C5H8ON2F4 (C2/c): calculated and measured properties

Volume
- calculated, HSE06+D3: 9.35 Å³/atom
- calculated, r2SCAN+D3(BJ): 8.67 Å³/atom
- calculated, PET-OMat-S+D3(BJ) (machine-learned potential): 9.154 Å³/atom
- calculated, DFT (LDA): 7.957 Å³/atom
- calculated, r2SCAN+rVV10: 8.448 Å³/atom
- calculated, rVV10: 8.652 Å³/atom
- measured: 9.04 Å³/atom (93 K, diffraction)